crystal, symmetry, method, remark, result, experiment
C16H20Cl2FeMnN6O2, P-1, DFT-HSE06, -, calculated smallest direct gap 4.71 eV, -
Fr2LiYbCl6, Fm-3m, DFT-HSE06, -, calculated smallest direct gap 3.50 eV, -
monoclinic Ba2Au2HgH6, C2/m, DFT-HSE06, -, calculated smallest direct gap 1.46 eV; calculated E_gap with SO coupling 1.04 eV; calculated minimum direct band gap with spin-orbit coupling 1.38 eV, -
rhombohedral Rb2Ce(BO3)2, R-3m, DFT-r2SCAN, -, calculated smallest direct gap 1.57 eV, -
triclinic Cs2CaPu3O12, P-1, DFT-HSE06, -, calculated smallest direct gap 2.51 eV, -
rhombohedral RaIrF6, R-3, DFT-HSE06, -, calculated smallest direct gap 2.23 eV, -
monoclinic NiPdAlF6, C2/c, DFT-HSE06, -, calculated smallest direct gap 3.39 eV, -
trigonal NaBaMoF6, P312, DFT-HSE06, -, calculated smallest direct gap 4.43 eV, -
Al4SiO8, C2/m, DFT-HSE06, -, calculated smallest direct gap 6.68 eV; calculated E_gap with SO coupling 6.63 eV, "Al4SiO8 (mullite, Pbam): band gap 7.7 eV (single crystal, 2:1-mullite)"
monoclinic Ni5O8, C2/m, GW (G0W0 from r²SCAN), -, calculated smallest direct gap 1.47 eV; calculated E_gap with SO coupling 1.30 eV; quasiparticle residue at the top of the valence band 0.62; Z_CBM 0.64, -
monoclinic Sr2NbMoO6, P2_1/c, DFT-HSE06, -, calculated smallest direct gap 1.83 eV, -
triclinic CoPaTe2, P1, DFT-HSE06, -, calculated smallest direct gap 1.13 eV; calculated E_gap with SO coupling 0.74 eV; calculated minimum direct band gap with spin-orbit coupling 0.87 eV, -
monoclinic CaEu(CN2)Cl2, Cm, DFT-HSE06, -, calculated smallest direct gap 3.41 eV, -
monoclinic Rb3Ca2RhO6, C2/m, DFT-HSE06, -, calculated smallest direct gap 1.72 eV, -
zircon-type DyVO4, -, DFT-HSE06, 4f levels left out, calculated smallest direct gap 4.49 eV, "band gap 3.65 eV (powder, diffuse reflectance)"
tetragonal Rb2AuO2, I4/mmm, DFT-HSE06, -, calculated smallest direct gap 1.64 eV; calculated E_gap with SO coupling 1.62 eV, -